C5Hf2Si3 (P3m1), +2% biaxial strain in the (11-20) plane | PET-OMAD-S+D3(BJ) (machine-learned potential) | atomic volume 12.6 A^3/atom
S5Se3Sn4 (Cm), Cm order with 54% unlike pairs | DFT-LDA | atomic volume 23.2 A^3/atom
copper gallium oxide (CuGaO2) (P3m1) | DFT (PBE) | heat of formation -1.03 eV/atom
Ca3AsPO8 (R3m), +3% uniaxial strain along [11-20], other dimensions held | DFT (PBE) | m_e* 0.51 m_e
B2BaCuO5 (C2), +1.5% biaxial strain in the (001) plane | DFT (PBE) | a 6.591 Å | unit cell dimension b 9.392 Å | unit-cell parameter c 4.044 Å | density 4.040 g/cm^3 | mean nearest-neighbour (NN) spacing 1.590 Å | minimum distance from Cu to its nearest neighbors 1.956 Å; vs expt.: B2BaCuO5 (C2): a = 6.485, b = 9.165, c = 3.971 Å (on the paper's own axes)
Al3C4Ti2 (P63/mmc) | PET-MAD-S 1.6 (machine-learned potential) | second-order elastic constant C44 160.3 GPa | Poisson's ratio ν_H in the Hill approximation 0.174 | speed of sound (longitudinal, polycrystalline) 9.776 km s⁻¹ | shear sound speed (polycrystalline) 6.139 km s⁻¹ | elastic Debye temperature θ_D 910.9 K
Ge5N8Si (Pm), +3% biaxial strain in the (001) plane, other dimensions held | PBEsol+D3(BJ) | m_e* 0.25 m_e
C5MoNb2Ta2 (R-3m) | DFT (PBE) | a 3.152 Å | unit-cell parameter c 38.62 Å | density 10.55 g/cm^3 | mean nearest-neighbour (NN) spacing 2.224 Å | minimum distance from Mo to its nearest neighbors 2.205 Å | maximum first-shell Mo–neighbour separation r_max 2.205 Å
KTO (KTaO3) (Pm-3m) | PET-OMat-S (machine-learned potential) (remark: without LO-TO splitting) | highest phonon wavenumber at q = 0 (without LO–TO splitting) 508 1/cm; vs expt.: highest zone-centre phonon 546 cm⁻¹ (single crystal, 300 K, hyper-Raman scattering)
AlLaO6Ti2 (Pmn21) | HSE06 hybrid DFT | magnetic moment per atom 0.20 μ_B/atom
hexagonal close-packed zirconium | PET-OMat-S (machine-learned potential) | second-order elastic constant C44 28.25 GPa | Poisson's ratio ν_H in the Hill approximation 0.355 | speed of sound (longitudinal, polycrystalline) 4.425 km s⁻¹ | shear sound speed (polycrystalline) 2.096 km s⁻¹ | elastic Debye temperature θ_D 245.4 K; vs expt.: C44 32 GPa (hexagonal, single crystal, 293 K), Poisson's ratio 0.35 (298 K, grade 702, commercial purity), longitudinal speed of sound 4.65 km/s (polycrystal, 293 K), transverse speed of sound 2.25 km/s (polycrystal, 293 K), Debye temperature 290 K (calorimetric, limit T to 0 K)
BaTiO3 (Amm2), -2.4% biaxial strain in the (001) plane | PET-MAD-S 1.6+D3(BJ) (machine-learned potential) | E_strain 16.88 meV atom⁻¹ | average of the two in-plane principal stresses (tension taken as positive) -9.222 GPa
CdMgO8Zn6 (Cm), -0.5% biaxial strain in the (001) plane | DFT (PBEsol) | m_h* (harmonic average over directions) 0.496 m_e | E_strain 0.290 meV atom⁻¹ | average of the two in-plane principal stresses (tension taken as positive) -0.802 GPa
HfS4Zr (P-3m1), -2.4% uniaxial strain along [1-100], other dimensions held | PET-OMat-S+D3(BJ) (machine-learned potential) | E_strain 5.269 meV atom⁻¹ | σ (uniaxial, tension positive) -3.425 GPa
RbGaO2 (Fd-3m), +1% biaxial strain in the (001) plane | DFT (PBEsol) | E_strain 0.393 meV atom⁻¹
tetragonal PTO (P4mm), -0.8% uniaxial strain along [110] | DFT (PBEsol) | lowest Γ-point phonon frequency excluding acoustic modes (imaginary reported as negative) 93.24 1/cm
TaVN2 (P-6), +1.5% uniaxial strain along [1-100] | LAK | density of states within about 0.4 eV of the Fermi energy 0.246 states/eV per atom
sodium nitrate (NaNO3) (R32), +2.25% shear strain between [1-100] and [0001] | DFT (PBE) | mean nearest-neighbour (NN) spacing 1.503 Å | minimum distance from O to its nearest neighbors 1.268 Å | maximum first-shell O–neighbour separation r_max 1.268 Å
cubic perovskite F3RbV | DFT (PBE) | atomic volume 15.1 A^3/atom; vs expt.: volume 14.63 Å³/atom (diffraction)
Pb2SeSnTe2 (P-3m1), -1.2% uniaxial strain along [11-20] | DFT (PBEsol) (remark: doubtful: the gap is so narrow that the bands may be crossed or inverted) | computed E_g^dir 0.209 eV
N6Nb3Ta2Ti (Cm), +2.25% shear strain between [001] and [010] | DFT (PBEsol) | computed band-gap energy 0.00 eV
GeN4Si2 (Pm), +1.6% uniaxial strain along [100], other dimensions held | DFT-LDA | computed band-gap energy 3.77 eV
sodium antimonate (NaSbO3) (P4/mbm) | DFT (PBE) | computed band-gap energy 0.64 eV; vs expt.: NaSbO3 (ilmenite, R-3): band gap 3.6 eV
CoNi2Pd (P4/mmm) | DFT-LDA (remark: doubtful) | magnetic moment per atom 0.80 μ_B/atom
Mg2O3Zn (P-3m1), +1% biaxial strain in the (0001) plane | BLYP | m_e* 0.33 m_e
Hf3ZrO8 (P1) | DFT (PBE) (remark: without LO-TO splitting) | highest phonon wavenumber at q = 0 (without LO–TO splitting) 707 1/cm
Mo3S6Se2Ta (Pm), -2% biaxial strain in the (001) plane | DFT (PBEsol) (remark: doubtful) | density of states within about 0.4 eV of the Fermi energy 0.275 states/eV per atom
Ta2As3 (Pnma) | DFT (PBEsol) | density 11.10 g/cm^3 | mean nearest-neighbour (NN) spacing 2.610 Å | a 9.997 Å | unit cell dimension b 3.454 Å | unit-cell parameter c 10.17 Å | first-shell ⟨d⟩ at the As site 2.651 Å
CsCl-type RuTi, -2.4% biaxial strain in the (001) plane | PET-OMAD-S (machine-learned potential) (remark: without LO-TO splitting) | highest phonon wavenumber at q = 0 (without LO–TO splitting) 235 1/cm
Ba2BiTaS6 (Fm-3m), at 4 GPa | PBE0@PBE | computed band-gap energy 2.37 eV
DyNbS4 (I-4m2) | DFT (PBE) | magnetic moment per atom 0.84 μ_B/atom
Pb6S7Sn (R-3), -3% uniaxial strain along [11-20] | HSE06 hybrid DFT | computed band-gap energy 0.18 eV